compound; symmetry; system; functional; result; measured
delafossite AgScO2; -; -; hybrid DFT (HSE06); computed Eg 3.54 eV; optical gap 3.8 eV (powder, diffuse reflectance)
Mg2PBr; R-3m; -; r²SCAN+rVV10; "ρ 3.11 g/cm3; energy relative to competing phases 70 meV atom⁻¹; E_coh 3.24 eV/atom"; -
Cs2TiNiH6; P4/mmm; -; r²SCAN+rVV10; "width of the photon-energy interval showing hyperbolic behaviour 0.33 eV; CIELAB chroma C*ab 6; CIE L* 56; color coordinate a* -2; b* color value (+ yellow, − blue) 6; smallest principal value of ħω_p 0.47 eV"; -
KNaMgTiO4; I-4; -; DFT (r2SCAN); E_f -2.68 eV/atom; -
CaPt3As; P4/nmm; -; DFT (r2SCAN); average volume per atom 18.5 Å^3/atom; -
SrMg2Cl6; P-31m; -; r²SCANh; computed Eg 6.97 eV; -
BaSrB4C4; I422; temperature: 300; Boltzmann equation in PBEsol; average phonon thermal conductivity at 300 K from Boltzmann transport with the PBEsol functional 17.98 W m⁻¹ K⁻¹; -
MnInGaO4; R3m; -; DFT (r2SCAN); E_f -1.95 eV/atom; -
Ca3Sc2Ge3O12; Ia-3d; -; DFT (r2SCAN); average volume per atom 12.2 Å^3/atom; volume 12.24 Å³/atom (diffraction)
RbTa(BO3)2; R-3; -; hybrid DFT (HSE06); computed smallest direct gap 4.60 eV; -
LiCuO2; C2/m; -; r²SCAN+rVV10; "ρ 4.66 g/cm3; energy relative to competing phases 30 meV atom⁻¹; E_coh 4.15 eV/atom"; -
Pb2InNbO6; R3; -; hybrid DFT (HSE06); computed Eg 3.95 eV; -
BeSi2O5; P2/c; -; DFT (r2SCAN); average volume per atom 11.6 Å^3/atom; -
Y5Ru2; C2/c; -; PBE, from the Fermi surface; mean plasma energy ħω_p 1.77 eV; -
Na2PdCl6 (sodium hexachloropalladate(IV)); P-31m; -; hybrid DFT (HSE06); computed Eg 2.23 eV; -
BaZnSn3; I4mm; -; DFT (r2SCAN); room-temperature resistivity 21.7 micro-ohm cm; -
PbCl2-type stannous chloride; -; -; r²SCAN+rVV10 with independent particles and HSE06's gap; "IPA optical dielectric constant 4.84; Vd 17.6; polarization anisotropy of the absorption onset 0.25 eV; maximum theoretical power conversion efficiency (PCE) of a solar absorber layer 500 nm thick 0.0 %; abs. coeff. (589 nm) 0.00 per μm"; -
KYS2; R-3m; -; r²SCAN, averaged at 300 K; average hole effective mass 0.91 m_0; -
Rb3TaSe4; Pnma; -; DFT (r2SCAN); high-frequency dielectric constant ε∞ (r2SCAN) 3.82; -
Rb3Au3Sb2; R-3m; temperature: 600, carriers: holes, doping: 19; strained cells' stresses (r²SCAN+rVV10); longitudinal elastic modulus (AMSET input) 35 GPa; -
NaLuSn; F-43m; -; DFT (r2SCAN); computed smallest direct gap 1.00 eV; -
B2 ScRu; -; -; r²SCAN, from the optical spectrum; Drude plasma frequency 7.58 eV; -
WNi3Si4; R3; -; DFT (r2SCAN); net spin moment 0.00 Bohr magnetons per atom; -
CaPtAl; Pnma; -; DFT (r2SCAN); "ρ 7.29 g/cm3; E_coh 4.82 eV/atom; total density of states (TDOS) at EF 0.421 per eV per atom"; -